Simulation summary

Mg2CdO3 (P2_1/m) was studied in DFT-LDA, where its calculated band gap equals 1.91 eV.
WMoTe4 (P-6m2) was studied in DFT (r2SCAN), where its calculated band gap equals 0.88 eV.
In experiments on bulk KSnAs (P63mc), the band gap is 0.65 eV (powder, diffuse reflectance). Within DFT (PBEsol), the KSnAs (10-10) surface (P6_3mc) (slab thickness = 3.6 Å) is found to have a calculated band gap of 0.62 eV.
Within HSEsol, the In2GaSb2As (100) surface (Imm2) (slab thickness = 8.8 Å) is found to have a calculated band gap of 1.32 eV.
the KMgSb (100) surface (P4/nmm) (slab thickness = 14.5 Å) was studied in HSE06@PBE, where its calculated band gap equals 1.55 eV.
the InGa2P3 (110) surface (Cmc2_1) (slab thickness = 3.9 Å) was studied in DFT (PBE), where its calculated band gap equals 2.12 eV.
PbSnO2 (P4/nmm) was studied in PBE0@PBE, where its calculated band gap equals 1.67 eV.
the orthorhombic Ni3Sb (100) surface (slab thickness = 6.4 Å) was studied in DFT (PBE), where its calculated band gap equals 0.00 eV.
A film, in (0001) orientation, of Y2O3 (~10 Å thick) was studied in HSE06@PBE, where its calculated band gap equals 3.80 eV.
In the lab, bulk TiGe2 (Fddd) shows a band gap of 0 eV (metallic, no gap). Within DFT-LDA, the (001) surface of C54 TiGe2 (Fddd) (11.0 Å film) is found to have a calculated band gap of 0.00 eV.
Within MS2, a film, in (010) orientation, of GaAl2As3 (~12 Å thick ({110} of the parent cubic lattice), outermost As replaced by P) is found to have a calculated band gap of 1.33 eV.
Sc4Pd3PtSb4 (P-43m) was studied in DFT (r2SCAN), where its calculated band gap equals 0.22 eV.
Measurements on C (graphene) find a band gap of 0.0 eV (monolayer, large-area graphene, zero-gap). A 2D slab of C (Fmmm) (4L) was studied in DFT-LDA, where its calculated band gap equals 0.00 eV.
Within HSE06@PBE, the AlGa5N6 (10-10) surface (P31m) (slab thickness = 14.4 Å) is found to have a calculated band gap of 3.19 eV.
Within hybrid DFT (HSE06), Si3GeN4O2 (P1) is found to have a calculated band gap of 5.88 eV.
the Al2CS (11-20) surface (R3m) (slab thickness = 10.4 Å) was studied in PBEsol+D3(BJ), where its calculated band gap equals 0.88 eV.
In2GaB3Al2P8 (Pm) was studied in PBEsol0, where its calculated band gap equals 1.78 eV.
CuAu-ordered GaAlAs2 was studied in DFT (r2SCAN), where its calculated band gap equals 1.47 eV.
When SnSSe (alloy, P-3m1) is measured, the band gap is 1.59 eV (nanostructure, diffuse reflectance). Within PBE0@PBE, a 2D slab of SnSSe (C2/m) (1 layer thick) is found to have a calculated band gap of 2.34 eV.
SnPb3SSe2Te (Pmmm) was studied in hybrid DFT (HSE06) (remark: doubtful: the step to a band edge, which was taken from another method's bands, may not hold here), where its calculated band gap equals 0.00 eV.
Experimentally, bulk AgBr (Fm-3m) has a band gap of 2.5 eV (powder, UV-vis diffuse reflectance). The (11-20) surface of wurtzite AgBr (P63mc) (13.1 Å film) was studied in PBE0+D3(BJ), where its calculated band gap equals 3.45 eV.
Within HSE06@PBE, CsBiF6 (R-3) is found to have a calculated band gap of 5.35 eV.
A film, in (11-20) orientation, of LaGa2 (thickness ≈ 8 Å, Cu substituted for the outermost Ga) was studied in DFT (PBE), where its calculated band gap equals 0.00 eV.
In the lab, NiCl2 (R-3m) shows a band gap of 4.7 eV (single crystal, 100 K, photoconductivity). CdCl2-type NiCl2 (R-3m) was studied in DFT-LDA, where its calculated band gap equals 0.58 eV.
In the lab, bulk PbCl2 (orthorhombic, Pnma) shows a band gap of 4.88 eV (298 K). The (010) surface of cotunnite (PbCl2) (Pnma) (6.7 Å film) was studied in DFT-LDA, where its calculated band gap equals 2.63 eV.
Measurements on SiC (P63mc) find a band gap of 3.3 eV (4H). 4H-SiC (P6_3mc) was studied in SCAN, where its calculated band gap equals 2.59 eV.
Within AM05, Mo6CoNiB6 (C2/m) is found to have a calculated band gap of 0.00 eV.
the Li2ZnGeO4 (010) surface (C2/m) (slab thickness = 7.3 Å) was studied in HSE06@PBE, where its calculated band gap equals 4.03 eV.
Sc2GaIn3N6 (C2/m) was studied in DFT (PBEsol), where its calculated band gap equals 1.62 eV.
Within hybrid DFT (HSE06), YScTaNbO8 (P2) is found to have a calculated band gap of 5.22 eV.
Within DFT (PBE), CsNaCl2 (R-3m) is found to have a calculated band gap of 4.60 eV.
In experiments on MgSnO3 (phase not stated), the optical gap is 3.38 eV (film, direct allowed, spray-deposited from 1:1 Mg:Sn solution, annealed at 500 C, Tauc plot). Within r2SCANh, MgSnO3 (R32) is found to have a calculated band gap of 3.53 eV.